[PET-MAD-S 1.6 (machine-learned potential)] delafossite AgInO2: cell volume per atom = 14.7 Å³/atom; vs measured: volume = 14.63 Å³/atom (diffraction)
[PET-MAD-S 1.6 (machine-learned potential)] HfZrNb2O8 (Amm2, #38), +1% (001) biaxial strain: cell volume per atom = 11.0 Å³/atom
[DFT-PBEsol] Nb3AsP2 (C2, #5), -0.8% (001) biaxial strain: cell volume per atom = 15.9 Å³/atom
[rev-vdW-DF2] Sn8S3Se3Te2 (Pm, #6): cell volume per atom = 27.9 Å³/atom